Computed values

IrMo (Pm-3m)
functional: RPA@r²SCAN
relative energy vs. the Pmma polymorph: 678.0 meV per atom

Co5Nb3Ti2 (P4/mmm)
functional: DFT-r2SCAN
enthalpy of formation: -0.11 eV/atom

ZnPd2Y (Pmma)
functional: DFT-HSE06
calculated Eg: 0.00 eV

AuAgLa2O4 (P-1), +2% [010] uniaxial strain, lateral dimensions fixed
functional: DD-r²SCANH
calculated Eg: 3.46 eV

Al5NiCoTa (Pmm2)
functional: DFT (LDA)
calculated Eg: 0.00 eV

PdTe5 (C2/m), +2% biaxial strain in the (001) plane, other dimensions held
functional: v2-sregTM
electronic DOS in a window of about ±0.2 eV centered on the Fermi energy: 0.133 states/eV per atom

AuCl3 (P21/c)
functional: r²SCAN+D3(BJ)
strong optical absorption onset E_onset at 10 μm⁻¹: 1.881 eV
reflectance R at λ = 589 nm: 28.19 %
index of refraction at 589 nm: 2.859
extinction coefficient at 589 nm: 1.016
index of refraction at 193 nm: 1.752
extinction coefficient at 193 nm: 0.487

PtBi2 (C2/m)
functional: DFT-r2SCAN
bulk modulus B: 32 GPa

AgRaSF (P4/nmm), +1.5% strain applied along the [001] axis
functional: DFT-r2SCAN
calculated lowest direct bandgap: 1.655 eV

GaZr3N (Cmcm)
functional: OFR2
remark: doubtful: it includes the strain energy of another functional's geometry
enthalpy of formation: -1.19 eV/atom

NaAs3O4I2 (Amm2), at 8 GPa
functional: DFT-r2SCAN
orientationally averaged effective hole mass (harmonic average): 0.520 m0

Ba2MgSb2 (P-3m1)
functional: HSE06+SOC
remark: doubtful: the k-points may have missed a band edge, or a crossing of bands
calculated Eg: 0.24 eV

LiGdS2 (R-3m), at the lattice parameters of GdInS2
functional: DFT-HSE06
magnetic moment: 1.75 μB/atom

Zr3TiO8 (P-43m)
functional: DD-r²SCANH
calculated Eg: 5.58 eV

PdSrBr6 (R-3)
functional: DFT-PBEsol
calculated lowest direct bandgap: 0.905 eV

chalcopyrite MgSiN2 (I-42d), under biaxial strain of +2.4% in the (001) plane
functional: DFT-PBEsol
static relative permittivity: 9.7
measured: unstrained MgSiN2 (Pna21): static permittivity = 9.5 (powder)

RuLa3Mg (Pm-3m), +1% (001) biaxial strain, out-of-plane dimension fixed
functional: DFT-r2SCAN
electronic DOS in a window of about ±0.2 eV centered on the Fermi energy: 0.912 states/eV per atom
strain energy Es: 1.964 meV per atom
⟨σ∥⟩ (tension positive): 0.991 GPa

Ag2CoSc3 (Cmmm), under biaxial strain of +1.2% in the (001) plane
functional: DFT-HSE06
electronic DOS in a window of about ±0.4 eV centered on the Fermi energy: 0.556 states/eV per atom
strain energy Es: 2.047 meV per atom
⟨σ∥⟩ (tension positive): 1.463 GPa

HfAg2Se3 (C2/m)
functional: DFT-r2SCAN
remark: doubtful
orientationally averaged effective hole mass (harmonic average): 0.819 m0

Cr5B3 (I4/mcm), applied [001]–[100] shear of +1.12%
functional: DFT (LDA)
calculated Eg: 0.00 eV
measured: unstrained Cr5B3 (I4/mcm): band gap = 0 eV (metallic, no gap)

SnNbTiHf (P4mm)
functional: DFT-HSE06
bulk modulus B: 132 GPa

WCs2Br6 (Fm-3m)
functional: MACE-MPA-0 (machine-learned potential)
longitudinal wave velocity of the polycrystalline aggregate: 1.660 km s⁻¹
aggregate shear-wave velocity VS: 0.982 km s⁻¹
Debye temperature derived from elastic moduli: 96.48 K

CdCr2VO6 (R3), +3% uniaxial strain along [11-20]
functional: HSEsol
largest single-site spin moment (m_max): 2.614 Bohr magnetons

LiS8 (Cm)
functional: r²SCAN+rVV10
electronic DOS in a window of about ±0.2 eV centered on the Fermi energy: 0.195 states/eV per atom

Mo (P6/mmm)
functional: DFT-r2SCAN
calculated Eg: 0.00 eV
measured: Mo (Im-3m): band gap = 0 eV (a metal, no gap)

Al2Ga3As5 (I-4m2), +3% [100] uniaxial strain, lateral dimensions fixed
functional: TPSS
CBM effective mass: 0.05 m0

AgZnVO4 (I-4)
functional: MS-B86bl
remark: doubtful
orientationally averaged effective hole mass (harmonic average): 6.233 m0

Ag7Ir (Fm-3m), at the lattice parameters of IrPd7
functional: DFT-r2SCAN
electronic DOS in a window of about ±0.2 eV centered on the Fermi energy: 0.360 states/eV per atom
shear modulus (VRH average): 57.27 GPa
E_VRH: 159.3 GPa
elastic tensor component C11: 278.1 GPa
elastic tensor component C12: 225.1 GPa
elastic tensor component C44: 95.26 GPa

Y2CoPdC (P4/mmm), +2% biaxial strain in the (001) plane
functional: DFT-r2SCAN
electronic DOS in a window of about ±0.2 eV centered on the Fermi energy: 0.446 states/eV per atom
strain energy Es: 11.30 meV per atom
⟨σ∥⟩ (tension positive): 4.998 GPa

VBa2O3H (Immm), at 12 GPa
functional: DFT-r2SCAN
V/N: 13.6 Å^3/atom

HgTe (P63/mmc)
functional: optPBE-vdW
enthalpy of formation: 0.07 eV/atom
measured: HgTe (cubic, F-43m): formation enthalpy = -32.2 kJ/mol (298 K)

VTiZr2S8 (P-3m1)
functional: r²SCAN+D3(BJ)
cell length a: 3.520 angstrom
c: 22.87 angstrom
mass density: 3.639 g/cm^3
average nearest-neighbour interatomic distance: 2.481 angstrom